We ran PET-OMat-S (machine-learned potential) on AlRhCuNb [P4mm] and found that its K0 is 167 GPa. When Hg₂Pd [P4/mmm] is calculated with DFT (PBEsol), the K0 is 88 GPa. When L12 Al₃Lu is calculated with PET-OMat-S (machine-learned potential), the K0 is 79 GPa. We ran DFT (PBE) on rock-salt lanthanum antimonide [Fm3̄m] and found that its K0 is 52 GPa. In the lab, it shows a bulk modulus of 71.5 GPa (powder, high-pressure X-ray diffraction).